DFT results

Re2Al (I4/mmm) was studied in GGA-PBEsol, where its lowest ω_opt(Γ) (< 0 if imaginary) equals 206.6 cm⁻¹.
Within GGA-PBEsol, Zn2SSe (P3m1) (+1% biaxial strain in the (0001) plane) is found to have an effective mass of electrons of 0.13 mₑ.
PbCaTi2O6 (Pmm2) was studied in MACE-MPA-0 (machine-learned potential) (remark: doubtful: it relaxed to a cell whose proportions differ from the given one's by over 8%), where its arithmetic mean of the Voigt and Reuss shear moduli equals 41.97 GPa, its Hill-averaged Young's modulus equals 106.8 GPa, its Poisson's ratio (Hill) equals 0.272, its polycrystalline longitudinal sound velocity equals 5.035 km/s, its polycrystalline transverse sound velocity equals 2.818 km/s and its θD^el equals 389.4 K.
Within WC, a freestanding sheet of As2Se3 (-2.4% uniaxial strain along a shortest lattice vector) is found to have a calculated minimum vertical band gap of 0.962 eV.
RuCo2Si6 (No. 164) (-3% uniaxial strain along [0001]) was studied in GGA-PBE, where its DOS within ~0.2 eV of EF equals 0.389 states/eV per atom.
CuGaO2 (No. 36) (+1.5% biaxial strain in the (001) plane) was studied in rev-vdW-DF2, where its maximum distance from Ga to its first-shell neighbors equals 2.019 Å and its strain perpendicular to the (001) plane equals -1.910 %.
In the lab, GaTe0.5Se0.5 (alloy, monoclinic, C2/m) shows a band gap of 1.8 eV (nanostructure, photoluminescence). Within HSE06@PBE, Ga2TeSe (No. 156) (+2.4% biaxial strain in the (0001) plane) is found to have a calculated energy band gap of 0.0 eV.
WPtSi (No. 38) was studied in GGA-PBE, where its formation enthalpy equals 0.0 eV atom⁻¹.
Within PET-OMat-S (machine-learned potential), TaW4 (No. 12) (-1.2% biaxial strain in the (001) plane) is found to have a strain energy of 6.184 meV per atom and an average in-plane stress (σxx + σyy)/2 (tensile > 0) of -5.021 GPa.
MnSnNP (No. 156) was studied in GGA-PBEsol, where its volume equals 16 Å3/atom.
Ni2GeSi (P21) was studied in GGA-PBE, where its total density of states (TDOS) at EF equals 0.334 states/eV per atom.
ZnHfO3 (No. 161) was studied in GGA-PBEsol, where its effective mass of electrons equals 0.39 mₑ.
Within PET-MAD-S 1.6 (machine-learned potential), Ta2Nb3N5 (No. 166) is found to have a lowest ω_opt(Γ) (< 0 if imaginary) of 56.01 cm⁻¹.
Co4B3 (C2/c) (+0.5% uniaxial strain along [001]) was studied in GGA-PBE, where its volume equals 8 Å3/atom.
Within GGA-PBE, La3TaO7 (No. 65) (-0.5% biaxial strain in the (001) plane) (remark: doubtful) is found to have a hole effective mass (harmonic mean over directions) of 2.117 mₑ.
NbReS4 (P-6m2) was studied in DFT-LDA, where its DOS within ~0.2 eV of EF equals 0.711 states/eV per atom and its largest on-site spin moment equals 0.000 μ_B.